DFT results

Ti₄FeIr₂Co (R3̄m) | GGA-PBEsol | N(E) within ~0.2 eV of EF 0.667 states/eV per atom | spin polarisation in the vicinity of the Fermi level 43.21 % | highest spin moment of any atom 1.270 μ_B
WMoReS6, sheet | DFT-LDA | N(E) within ~0.2 eV of EF 0.495 states/eV per atom
Ru₂O₃ (R3̄c) | DFT-LDA | N(E) within ~0.2 eV of EF 0.668 states/eV per atom
Mo₄RuCo (R3̄m) | GGA-PBEsol | N(E) within ~0.2 eV of EF 1.398 states/eV per atom
Al₃Ta₃C₄ (P3̄m1), under 5 GPa | GGA-PBEsol | N(E) within ~0.2 eV of EF 0.636 states/eV per atom
Nb₂CoNiSi₂ (R3̄m) | r2SCAN meta-GGA (remark: doubtful) | N(E) within ~0.2 eV of EF 0.387 states/eV per atom
Pd₄SiGe₃ (Pm), lattice fixed to that of Ni₄SiGe₃ | GGA-PBE | N(E) within ~0.2 eV of EF 0.220 states/eV per atom
Ta₂Nb₃C₂N₃ (Amm2) | r2SCAN meta-GGA | N(E) within ~0.2 eV of EF 0.483 states/eV per atom
Ta₆CN₂ (C2/m), (001) biaxial strain, ε = +1.2% | r2SCAN meta-GGA | N(E) within ~0.2 eV of EF 0.408 states/eV per atom | E_strained − E_unstrained 4.473 meV/atom | average in-plane stress (tensile positive) 4.594 GPa
EuNi2As2 (I4/mmm) | SCAN (remark: doubtful) | N(E) within ~0.2 eV of EF 0.865 states/eV per atom | spin polarisation in the vicinity of the Fermi level 48.21 %
WSiC2 (P3m1) | SCAN | N(E) within ~0.2 eV of EF 0.341 states/eV per atom
SrRu₂SnO₆ (P4/mmm), under 8 GPa | GGA-PBEsol | N(E) within ~0.2 eV of EF 0.908 states/eV per atom
Ti₂CdPb (Pmmm) | GGA-PBE | N(E) within ~0.2 eV of EF 0.863 states/eV per atom | average electron speed at the Fermi level 3.021 10⁵ m/s | Hill shear modulus 43.05 GPa | Hill Young's modulus EH 111.1 GPa | Poisson's ratio (Voigt–Reuss–Hill average) 0.291 | polycrystalline longitudinal elastic wave velocity vl 4.103 km/s
CuSb2GaTe5 (P3m1) | DFT-LDA | N(E) within ~0.2 eV of EF 0.318 states/eV per atom
HfWTi₃C₅ (R3m), +1% [0001] uniaxial strain | GGA-PBEsol | N(E) within ~0.2 eV of EF 0.226 states/eV per atom | E_strained − E_unstrained 1.402 meV/atom | stress along the uniaxial loading direction (positive for tension) 4.494 GPa
Mn (Im3̄m) | WC (remark: not the ground state) | N(E) within ~0.2 eV of EF 2.050 states/eV per atom | average electron speed at the Fermi level 2.666 10⁵ m/s | spin polarisation in the vicinity of the Fermi level 48.09 % | highest spin moment of any atom 0.779 μ_B [experiment: Mn (I-43m): ordered moment 1.7 μB (for Mn)]
MnFeNi₄Pd₂ (P4̄m2) | GGA-PBE | N(E) within ~0.2 eV of EF 0.700 states/eV per atom | spin polarisation in the vicinity of the Fermi level -44.26 % | highest spin moment of any atom 3.504 μ_B
NaSrNbBiO6 (F-43m) | DFT-LDA | N(E) within ~0.2 eV of EF 0.175 states/eV per atom
W₃Mo₂ (C2/m), shear strain of +3% between the [001] and [010] directions | GGA-PBE | N(E) within ~0.2 eV of EF 0.520 states/eV per atom
TaWMo (Amm2) | MS2 | N(E) within ~0.2 eV of EF 0.466 states/eV per atom
Sr₂AgO₄ (I4/mmm), +0.5% [100] uniaxial strain | GGA-PBE (remark: doubtful) | N(E) within ~0.2 eV of EF 0.175 states/eV per atom
ZrMoN₂ (P3̄m1) | GGA-PBE | N(E) within ~0.2 eV of EF 0.313 states/eV per atom | average electron speed at the Fermi level 3.615 10⁵ m/s
TaMoS2Se2 (P-6m2) | PBE+D3(BJ) | N(E) within ~0.2 eV of EF 0.447 states/eV per atom
AgYNF (P3m1) | optB88-vdW (remark: doubtful) | N(E) within ~0.2 eV of EF 0.266 states/eV per atom | average electron speed at the Fermi level 2.651 10⁵ m/s
B2 CoFe, under 15 GPa | GGA-PBE | N(E) within ~0.2 eV of EF 0.763 states/eV per atom | average electron speed at the Fermi level 3.692 10⁵ m/s | highest spin moment of any atom 2.711 μ_B | Drude plasma energy ħω_p averaged over directions 6.433 eV | ρ0λ averaged over transport directions 6.942 10⁻¹⁶ Ω m² [experiment: CoFe (Pm-3m) at ambient pressure: ordered moment 2.9 μB (for Fe, ordered alloy, neutron diffraction and magnetometer)]
NbMoTe₄, two-dimensional crystal, in-plane εxx = εyy = +1% | GGA-PBEsol | N(E) within ~0.2 eV of EF 0.748 states/eV per atom | E_strained − E_unstrained 1.734 meV/atom | mean in-plane 2D stress (positive = tensile) 0.921 N/m
Ni₂Al₅ (R3̄m), (0001) biaxial strain, ε = -0.8% | GGA-PBE | N(E) within ~0.2 eV of EF 0.375 states/eV per atom
FeCoPd₂ (F4̄3m), lattice fixed to that of FeCoNi₂ | r2SCAN meta-GGA | N(E) within ~0.2 eV of EF 0.665 states/eV per atom | average electron speed at the Fermi level 3.749 10⁵ m/s | spin polarisation in the vicinity of the Fermi level -61.25 % | highest spin moment of any atom 2.985 μ_B
SbAgSn₂Bi₂ (P6̄m2) | GGA-PBE (remark: doubtful: the k-mesh, or the interpolation on it, may be too coarse) | N(E) within ~0.2 eV of EF 0.484 states/eV per atom
MgPt₃N₃F₃ (Pm), (001) biaxial strain, ε = -1% | GGA-PBE | N(E) within ~0.2 eV of EF 0.329 states/eV per atom | E_strained − E_unstrained 3.365 meV/atom | average in-plane stress (tensile positive) -3.514 GPa
Fe₃Al (P6₃/mmc), under 12 GPa | GGA-PBEsol (remark: doubtful) | N(E) within ~0.2 eV of EF 0.878 states/eV per atom | spin polarisation in the vicinity of the Fermi level 9.66 %
Pt2NiSi6 (P-3m1) | DFT-LDA | N(E) within ~0.2 eV of EF 0.291 states/eV per atom